With DFT (r2SCAN), we obtain for CsLiF2 (C2/c) an electronic permittivity by r2SCAN of 2.21.
With DFT (r2SCAN), we obtain for GaRuCl$_5$ (No. 15) an energy of formation of -0.95 eV/atom.
With our DFT code (r²SCAN), we obtain for 10^19.1 cm⁻³ B-doped Si after growth at 1150 °C in 10^−2.5 bar of hydrogen followed by an anneal at 400 °C (remark: an upper limit) a log10 of the compensating charge per cm³ of 12.
With DFT (r2SCAN), we obtain for Li$_2$HfO$_3$ (No. 12) a density of 6.57 g/cm³, an energy above competing phases of 33 meV/atom and a cohesive energy of 5.98 eV/atom. Experimentally, Li2HfO3 (Cc) has a density of 6.54 g/cm³ (directly measured, not X-ray density).
Calculations on the (0001) surface of KBaPt3Sb3 (P-6) (another cut) with r²SCAN+rVV10 (remark: perhaps lowered by a distortion) yield a surface energy of 0.66 J/m2.
Calculations on Si:Ga ([Ga] = 10^20.5 cm⁻³) grown at 1200 °C with VASP (PBEsol) yield a log10 of the holes per cm³ of 20.50, an acceptor level of 0.0362 eV and a supersaturation of 0.0713 eV.
Calculations on LiSi$_5$BO$_{12}$ (No. 9) with DD-r²SCANH yield a theoretical band gap of 10.26 eV.
With r²SCAN+rVV10, we obtain for GeTe$_3$ (No. 12) a net moment of 0.00 μB/atom.
With DFT (r2SCAN), we obtain for Ca$_3$PbS$_4$ (No. 47) a volume of 24.1 Å³/atom.
Calculations on CaB$_2$O$_4$(I) with DFT (r2SCAN) yield a volume of 11.0 Å³/atom. In experiments on CaB2O4 (Pbcn), the volume is 10.98 Å³/atom (diffraction).
With DFT (r2SCAN), we obtain for Na$_4$BaO$_3$ (No. 162) a density of 3.63 g/cm³ and a cohesive energy of 3.51 eV/atom.
With DFT (PBE), we obtain for the Pd overlayer formed on Rh(100) at T = 410 K and F = 0.2 ML s⁻¹ a terrace barrier of 0.725 eV and a descent barrier of 0.814 eV.